Computed values

Within PET-OMat-S (machine-learned potential), MgMoN2 (#194) is found to have a lowest optical phonon at the zone centre (negative if imaginary) of 113.6 cm⁻¹, a mean lattice thermal conductivity at 300 K of 51.23 W/(m K), a lattice thermal conductivity across the c axis at 300 K of 63.76 W/(m K), a lattice thermal conductivity along the c axis at 300 K of 26.16 W/(m K) and a mean lattice thermal conductivity at 300 K with a single isotope of each element of 61.64 W/(m K).
Within DFT (LDA), Ti3VCN3 (Pmm2) (remark: doubtful: it includes the strain energy of another functional's geometry) is found to have a formation energy of -1.91 eV per atom.
Within DFT-PBEsol, ordered Mg0.8Hg0.2Se0.4Te0.6 (#44) (at the lattice parameters of Mg4MnSe2Te3) (remark: without LO-TO splitting) is found to have a highest zone-center phonon of 301 cm⁻¹.
Within DFT (r2SCAN), ordered CuIn0.5Ga0.5SeS (#42) is found to have a lowest optical phonon at the zone centre (negative if imaginary) of 62.13 cm⁻¹.
2H-Si0.5Ge0.5 ((0001) in-plane biaxial strain of -1.2%) was studied in PBEsol on HSE06 bands with spin–orbit coupling (remark: doubtful), where its electron mobility at 300 K (mean over directions) equals 394.5 cm²/(V s), its electron mobility at 300 K (in the strained plane, on average) equals 351.8 cm²/(V s), its hole mobility at 300 K (mean over directions) equals 6389 cm²/(V s), its hole mobility at 300 K (in the strained plane, on average) equals 8351 cm²/(V s) and its hole mobility at 300 K (normal to the strained plane) equals 2465 cm²/(V s).
Within HISS, TiAl2 (#11) (at the lattice parameters of NiAl2) is found to have a density of states within about 0.2 eV of the Fermi level of 0.516 states/eV per atom.
Ca6SeS5 (#12) was studied in DFT-PBEsol (remark: doubtful), where its electron effective mass equals 0.39 electron masses.
Sr4SeTeS2 (Cmmm) was studied in LDA+SOC, where its formation energy equals -2.08 eV per atom.
Cr2Fe (P-3m1) (at 2.5 GPa) was studied in DFT (r2SCAN) (remark: doubtful), where its magnetic moment equals 0.60 μB per atom.
Within SCAN, TaZr3C2N2 (P-6m2) (on the lattice of TaNb3C2N2) is found to have a calculated band gap of 0.00 eV.
Within hybrid DFT (HSE06), SrLuPt2Ga2 (P-3m1) (remark: without LO-TO splitting) is found to have a highest zone-center phonon of 197 cm⁻¹.
Hf2GeN (#194) was studied in hybrid DFT (HSE06), where its lowest optical phonon at the zone centre (negative if imaginary) equals 64.62 cm⁻¹.
Mg3SSe2 (#71) (pressure: 2.5 GPa) was studied in DD-RSH-CAM, where its calculated smallest direct gap equals 3.266 eV.
Within mBEEF, Nb2Ru3Sn2 (#160) is found to have an electron effective mass of 0.28 electron masses.
AgTlSe2 (#166) was studied in rMS-RPBEl, where its volume equals 23.5 Å³ per atom. Measurements on AgTlSe2 (P-31m) find a volume of 28.01 Å³/atom (diffraction).
Within DFT (r2SCAN), AgB (#166) is found to have a volume of 12.3 Å³ per atom.
Li2SnF6 (#162) was studied in DFT (r2SCAN) (remark: without LO-TO splitting), where its highest zone-center phonon equals 572 cm⁻¹.
Within EAM (force field), Zr4CoPd (#123) (remark: without LO-TO splitting) is found to have a highest zone-center phonon of 208 cm⁻¹.
h-W2N3 was studied in rVV10, where its formation energy equals -0.14 eV per atom.
VNi5 (C2/m) was studied in hybrid DFT (HSE06), where its formation energy equals 0.00 eV per atom.
ordered In0.25Al0.75As (#6) (at the lattice parameters of InAl3P4) was studied in DFT-PBEsol (remark: doubtful), where its electron effective mass equals 0.30 electron masses.
Within DFT (LDA), Mn3FeAl4 (#123) is found to have a magnetic moment of 0.74 μB per atom.
Within r2SCAN+SOC, CsRb2BiF6 (#146) ((0001) in-plane biaxial strain of +0.5%) is found to have an energy relative to the unstrained cell of 0.170 meV/atom and a mean in-plane stress, positive in tension of 0.245 GPa.
Within OFR2, HfVPtS6 (#156) is found to have a largest spin moment on one atom of 1.234 μB.